Calculated properties

palladium disulfide in #61 by DFT-PBEsol -> volume 18.7 Å³/atom [experiment: volume = 18.99 Å³/atom (diffraction)]